Formula  Space group  measured  Method  Shear modulus [GPa]  Young's modulus [GPa]
AlGeTe3  P-31m  -  r²SCAN  13  31
NiPdSn4  P4/mmm, tetragonal  -  r²SCAN  30  81
Zr4Co2In5  P2/m, monoclinic  -  r²SCAN  61  151
MgCdSe2  I-42d, tetragonal  -  r²SCAN+rVV10  16  43
CaLa2Cu2O6  I4/mmm  -  r²SCAN+U  74  189
PaCF  C2/m, monoclinic  -  r²SCAN  68  173
ZnS  R3m  ZnS (phase not stated): Young's modulus 76 GPa; ZnS (sphalerite, F-43m): shear modulus 32.3 GPa  r²SCAN+rVV10  35  93
LaVN3  P1, triclinic  -  r²SCAN  69  177
V3N2  Pmn21, orthorhombic  -  PBEsol  171  430
Hf4Al3  P6/mmm  -  r²SCAN  98  233
TiTaSi4  Amm2, orthorhombic  -  r²SCAN  99  243
CuCrTeO6  P21  -  r²SCAN+U  80  211
LaCu3Al2  Cmmm  -  r²SCAN  55  139
CdZn2O3  Cmc21, orthorhombic  -  r²SCAN  31  87
Mn3FeRh2As3  Amm2, orthorhombic  -  r²SCAN  54  142
ScNiRhSi3  I4/mmm, tetragonal  -  r²SCAN  91  229
CaCdZn2Se4  I-4  -  r²SCAN+rVV10  13  36
Ba2Sn  Pnma, orthorhombic  -  r²SCAN  11  29
K2MgTe2  Ibam  -  r²SCAN+rVV10  8  20
TaNiP2  Pnma, orthorhombic  -  r²SCAN  110  278
PtSe2  P-3m1  -  r²SCAN  19  48
thulium oxyiodide  P4/nmm, tetragonal  -  r²SCAN+D4  24  59
strontium yttrium oxide  Cmcm, orthorhombic  SrY2O4 (Pnma): shear modulus 64 GPa (polycrystal, 99% dense, ultrasonic pulse-echo), Young's modulus 162 GPa (polycrystal, 298 K, 98.8% dense, ultrasonic pulse-echo)  r²SCAN  63  163
BaInAs  Pnma  -  r²SCAN+rVV10  25  62
Be2Si2As3P  C2  -  r²SCAN  67  160
MgMnZr2O6  R3, rhombohedral  -  r²SCAN  80  207
V3Mn3Si2  R3m, rhombohedral  -  r²SCAN  113  286
BaAuIn2Sn  I4mm  -  r²SCAN+rVV10  23  60
NaGe3SbTe5  R3m, rhombohedral  -  r²SCAN+rVV10  24  60
SrAg5  P6/mmm, hexagonal  -  r²SCAN  26  69
Sn2SeS  P21/c, monoclinic  -  r²SCAN+rVV10  20  50
V2Ru2Ge  I4/mmm, tetragonal  -  r²SCAN  95  252